Simulation summary

We ran MACE-MPA-0 (machine-learned potential) on a 2D sheet of VSSe (#186) (1 layer) (remark: doubtful: it includes the strain energy of another functional's geometry) and found that its E_f is -0.79 eV atom⁻¹. When NbWSe4 (C2/m) is calculated with DFT-LDA (remark: doubtful: it includes the strain energy of another functional's geometry), the E_f is -0.71 eV atom⁻¹. When Bi4Sb4TeSe11 (#6) is calculated with MACE-MPA-0 (machine-learned potential) (remark: doubtful: it includes the strain energy of another functional's geometry), the E_f is -0.31 eV atom⁻¹. When FeAsS (#14) is calculated with PET-OMat-S (machine-learned potential), the E_f is -0.45 eV atom⁻¹. When CdHfO3 (#161) is calculated with MACE-MPA-0 (machine-learned potential), the E_f is -2.69 eV atom⁻¹. When CoNi2Cu3 (#156) is calculated with DFT-LDA (remark: doubtful: it includes the strain energy of another functional's geometry), the E_f is 0.04 eV atom⁻¹. When Ta3Nb3CN2 (#143) is calculated with GGA-PBE (remark: doubtful: it includes the strain energy of another functional's geometry), the E_f is -0.94 eV atom⁻¹. When a 2D sheet of GeSb2Se2Te2 (#160) (1 layer) is calculated with MS2 (remark: doubtful: it includes the strain energy of another functional's geometry), the E_f is -0.12 eV atom⁻¹. When Cs6O2ICl (#187) is calculated with rev-vdW-DF2 (remark: doubtful: it includes the strain energy of another functional's geometry), the E_f is -1.52 eV atom⁻¹. We ran PET-OMat-S (machine-learned potential) on Ta3Sn (#223) and found that its E_f is -0.04 eV atom⁻¹. We ran PBEsol+D3(BJ) on In2AlGa3N6 (#8) and found that its E_f is -0.73 eV atom⁻¹. When ordered GaP0.5As0.5 (#6) is calculated with MACE-MPA-0 (machine-learned potential), the E_f is -0.39 eV atom⁻¹. We ran GGA-PBEsol on HfTiO4 (Pmc21) and found that its E_f is -3.20 eV atom⁻¹. Experimentally, HfTiO4 (orthorhombic alpha-PbO2 type, disordered, Pbcn) has a formation enthalpy of -2034 kJ/mol (powder, 298 K, oxide-melt solution calorimetry with tabulated oxide enthalpies). We ran PBE+D3(BJ) on a sheet of Hf2Te3S3 (Pm) (1 layer) and found that its E_f is -0.88 eV atom⁻¹. We ran GGA-PBE on wurtz-stannite Cu2MnSiS4 and found that its E_f is -0.51 eV atom⁻¹. We ran r2SCAN+D3(BJ) on Cd2PCl (#156) (remark: doubtful: it includes the strain energy of another functional's geometry) and found that its E_f is -0.46 eV atom⁻¹. When Y3NbO7 (#63) is calculated with SevenNet-0 (machine-learned potential), the E_f is -3.30 eV atom⁻¹. We ran revTPSS on GaAlNAs (#26) (remark: doubtful: it includes the strain energy of another functional's geometry) and found that its E_f is -0.45 eV atom⁻¹. When a 2D sheet of CdCl2 (#115) (1 layer) is calculated with PBE+D3(BJ), the E_f is -1.07 eV atom⁻¹. When In2Al2N3As (#6) is calculated with r2SCAN+D3(BJ) (remark: doubtful: it includes the strain energy of another functional's geometry), the E_f is -0.57 eV atom⁻¹. When In4Sb2AsP (#111) is calculated with GGA-PBEsol (remark: doubtful: it includes the strain energy of another functional's geometry), the E_f is -0.10 eV atom⁻¹. When a 2D sheet of GeBiSbTe4 (#160) (1 layer) is calculated with LAK (remark: doubtful: it includes the strain energy of another functional's geometry), the E_f is -0.01 eV atom⁻¹. We ran GGA-PBEsol on Pt3Ag2 (C2/m) and found that its E_f is 0.05 eV atom⁻¹. We ran DFT-LDA on AlInGa4N6 (Cm) (remark: doubtful: it includes the strain energy of another functional's geometry) and found that its E_f is -0.76 eV atom⁻¹.